Computed values

## Ti4Fe3Ir (space group P4/mmm)
PET-OMat-S (machine-learned potential) results
Hill shear modulus: 73.30 GPa
Young's modulus (Voigt–Reuss–Hill average): 194.2 GPa
C11: 278.1 GPa
C12: 122.2 GPa
C13: 147.6 GPa
C33: 275.2 GPa

## N₄OSSi₄ (space group Cm, monoclinic)
G0W0+BSE results
Eb (lowest direct exciton): 0.845 eV
photon energy of the first optically allowed exciton resonance: 6.475 eV
RI at 589 nm (incl. excitons): 2.006

## cristobalite-type germanium(IV) oxide (space group P4₁2₁2, tetragonal)
HSE06 results
volume per atom: 15.6 A^3/atom
measured: GeO2 (P42/mnm): volume 9.20 Å³/atom (diffraction)

## CdPSb (space group R3m, rhombohedral)
r2SCAN results
ΔHf: 0.17 eV/atom

## Ag₂Au₂Pd (space group Pmmm, orthorhombic), (1+1) SL
PET-OMAD-S (machine-learned potential) results
bulk elastic modulus: 148 GPa

## molybdenum hemicarbide (space group P3̄m1, trigonal)
PBEsol+DMFT results
largest long-lived d-shell local moment in the paramagnetic state: 0.061 μB
maximum instantaneous local moment of a d shell: 1.749 μB
mass enhancement factor: 1.102

## NbS2 (space group P63mc)
GFN1-xTB (tight binding) results
density of states within about 0.4 eV of the Fermi energy: 0.905 states/eV per atom

## 2H-carborundum (space group P6₃mc, hexagonal)
r2SCAN results
volume per atom: 10.3 A^3/atom
measured: volume 10.34 Å³/atom (diffraction)

## CdHgOTe (space group I2₁2₁2₁, orthorhombic), (1+1) SL
r2SCAN results
volume per atom: 24.6 A^3/atom

## In2AlGaN3As (space group P3m1), 2 + 2 superlattice
r2SCAN results
crystal density: 5.783 g/cm^3
⟨dNN⟩: 2.047 angstrom
cell parameter a: 3.551 angstrom
unit-cell parameter c: 23.31 angstrom
mean Ga NN distance: 1.931 angstrom
mean Al NN distance: 1.866 angstrom

## Na₂Se₂Sr (space group P3̄m1, trigonal)
PBEsol results
hole conductivity effective mass (directional harmonic mean): 1.280 m₀

## AsCuPZr₂ (space group P3m1, trigonal), (2+2) SL
optB88-vdW results
density of states within about 0.4 eV of the Fermi energy: 0.435 states/eV per atom

## ZrTiCo4 (space group F-43m)
PET-OMat-S (machine-learned potential) results
Hill shear modulus: 75.84 GPa
Young's modulus (Voigt–Reuss–Hill average): 194.9 GPa
C11: 235.9 GPa
C12: 108.8 GPa
C44: 85.31 GPa
Poisson's ratio (Hill): 0.285

## CaLaCuSe3 (space group P21/m)
PBEsol results
remark: doubtful
hole conductivity effective mass (directional harmonic mean): 0.939 m₀

## MnTa₂W (space group P4/mmm, tetragonal)
SevenNet-0 (machine-learned potential) results
bulk elastic modulus: 234 GPa

## I₂Pb₃SSe (space group P2/m, monoclinic), (2+2) SL
PBEsol results
hole conductivity effective mass (directional harmonic mean): 0.403 m₀